DFT results

PBE+U run on Pb3ZrTi2O9 (#123) (remark: doubtful) finished: hole eff. mass (directional harmonic avg.) = 1.633 m_e
MACE-MPA-0 (machine-learned potential) run on Cu4ScGa3O8 (#164) finished: lowest zone-centre optic mode frequency (negative when imaginary) = 27.66 cm^-1
SevenNet-0 (machine-learned potential) run on ordered Hf0.5Ti0.5WSi2 (#6), biaxial ε∥ = +0.5%, (001) plane finished: E_strain = 0.212 meV/atom, average in-plane stress (tensile positive) = 0.469 GPa
HSE06@PBE run on cubic perovskite CsHgF3 (Pm-3m), -1.2% biaxial strain in the (001) plane finished: computed band gap = 2.50 eV
HSEsol run on Ti3N2O3 (#8) finished: computed direct gap Eg,dir = 2.861 eV
GGA-PBEsol run on ordered Mg0.5Zn0.5Ga0.5Al1.5O4 (#160), biaxial ε∥ = -1.6%, (0001) plane finished: length of lattice vector a = 5.661 Å, unit-cell edge length c = 14.39 Å, density ρ = 4.596 g/cm3, nearest-neighbor distance averaged over all atoms = 1.916 Å, min. O–1NN distance = 1.903 Å, distance from oxygen to the furthest atom in its first coordination sphere = 1.983 Å
GGA-PBEsol run on Mg6ZnO7 (#166), uniaxial strain ε = -1% along [11-20] finished: hole eff. mass (directional harmonic avg.) = 1.508 m_e, E_strain = 0.857 meV/atom, applied uniaxial stress (σ > 0 for tension) = -2.985 GPa
GGA-PBE run on Ta2CrC3 (#71) finished: D(E) averaged from about 0.2 eV below to about 0.2 eV above EF = 0.275 states/eV per atom, DOS spin polarization near EF = 5.15 %, highest spin magnetic moment among all atomic sites = 2.353 μ_B
WC run on ordered MoSe0.5Te1.5, two-dimensional crystal, uniaxially strained by +1% along a shortest lattice vector finished: computed direct gap Eg,dir = 1.132 eV
MACE-MPA-0 (machine-learned potential) run on ordered In0.5Ga0.5P (#156) (remark: without LO-TO splitting) finished: top zone-centre optical mode = 338 cm^-1 [experiment: In0.5Ga0.5P (alloy, F-43m): highest zone-centre phonon 372 cm⁻¹ (infrared transmission)]
LAK run on Nb2WVO8 (#35), -4.5% biaxial (001) strain at constant perpendicular cell length finished: net magnetic moment μ = 0.24 μB/atom
r²SCAN run on MgZn5O6 (#8) (remark: doubtful: it includes the strain energy of another functional's geometry) finished: E_f = -1.87 eV per atom
LDA run on wurtzite AlAs (P63mc) finished: length of lattice vector a = 3.982 Å, unit-cell edge length c = 6.549 Å, density ρ = 3.763 g/cm3, nearest-neighbor distance averaged over all atoms = 2.442 Å [experiment: AlAs (phase not stated): density 3760 kg/m³ (4 K)]
MACE-MPA-0 (machine-learned potential) run on BaSrZr2O6 (Pmm2), -0.75% biaxial strain in the (001) plane finished: volume = 15.0 Å³ per atom
GGA-PBEsol run on gamma-Si3N4 finished: E_f = -1.18 eV per atom [experiment: formation enthalpy -776 kJ/mol, or -1.149 eV/atom (powder, oxide melt drop solution calorimetry)]
rev-vdW-DF2 run on herzenbergite (SnS), uniaxial strain ∥ [001]: +1%, transverse dimensions constant finished: computed direct gap Eg,dir = 0.983 eV [experiment: unstrained SnS (alpha-SnS, orthorhombic Pnma): smallest direct gap 1.3 eV (single crystal, 300 K, spectroscopic ellipsometry)]